{"formula": "Na2HgO2", "sg": "I4/mmm", "observed": "a = 3.42 Å", "xc": "GGA-PBEsol", "unit-cell edge length a [Å]": 3.408, "unit cell dimension c [Å]": 13.31, "density ρ [g/cc]": 5.985, "mean nearest-neighbour distance [Å]": 2.119}
{"formula": "carbon (C)", "sg": "No. 227", "case": "(001)-plane biaxial strain: -1%", "observed": "unstrained C (Fd-3m): volume = 5.67 Å³/atom (293 K, diffraction)", "xc": "PET-OMAD-S+D3(BJ) (machine-learned potential)", "volume per atom [Å³/atom]": 5.5}
{"formula": "BaGaGeH", "sg": "P3m1", "xc": "MS2", "volume per atom [Å³/atom]": 21.1}
{"formula": "2H-MoSSe", "sg": "P63mc", "case": "+1% biaxial strain in the (0001) plane", "xc": "rev-vdW-DF2", "calculated min. direct gap [eV]": 1.452}
{"formula": "RuAl6", "sg": "R-3", "observed": "RuAl6 (Cmcm): Debye temperature = 458 K (polycrystal, calorimetric, T³ term of the heat capacity below 3 K)", "xc": "r²SCAN", "C33 [GPa]": 219.6, "C44 [GPa]": 83.39, "isotropic Poisson ratio (VRH)": 0.253, "speed of sound (longitudinal, polycrystalline) [km s⁻¹]": 7.413, "polycrystalline shear wave velocity [km s⁻¹]": 4.262, "Debye temperature derived from elastic moduli [K]": 573.4}
{"formula": "B2 ScAg", "sg": "Pm-3m", "case": "+3% uniaxial strain along [001], other dimensions held", "xc": "PET-OMAD-S (machine-learned potential)", "remark": "without LO-TO splitting", "top zone-centre optical mode [1/cm]": 162}
{"formula": "MoSiC2", "sg": "No. 115", "xc": "SevenNet-0 (machine-learned potential)", "Hill-averaged shear modulus G_H [GPa]": 36.67, "modulus of elasticity (Hill average) [GPa]": 103.3, "C11 [GPa]": 305.8, "C12 [GPa]": 98.22, "C13 [GPa]": 164.8, "C33 [GPa]": 222.6}
{"formula": "CdAs2O6", "sg": "P-31m", "case": "+2.25% uniaxial strain along [0001]", "observed": "unstrained CdAs2O6 (P-31m): volume = 10.91 Å³/atom (293 K, diffraction)", "xc": "GGA-PBEsol", "volume per atom [Å³/atom]": 11.4}
{"formula": "ordered ZnS0.5Te0.5", "sg": "No. 115", "xc": "GGA-PBE", "directional harmonic mean hole mass ⟨1/m_h*⟩⁻¹ [m_e]": 0.244}
{"formula": "TaRuCN", "sg": "No. 156", "xc": "GGA-PBEsol", "formation energy per atom [eV atom⁻¹]": 0.08}
{"formula": "face-centered cubic platinum", "case": "P = 3 GPa", "observed": "Pt (Fm-3m) at ambient pressure: plasma energy = 6.6 eV (300 K, infrared Drude fit)", "xc": "LDA", "mean density of states in a window of roughly ±0.2 eV centred on E_F [states/eV per atom]": 1.771, "Fermi-surface average of v_F [10⁵ m/s]": 4.412, "directionally averaged bare plasma frequency [eV]": 8.993, "ρ × λ (directional average) [10⁻¹⁶ Ω m²]": 3.412}
{"formula": "rocksalt barium telluride", "case": "-0.75% uniaxial strain parallel to [110]", "xc": "WC", "remark": "doubtful", "electron effective mass m* [m_e]": 0.35}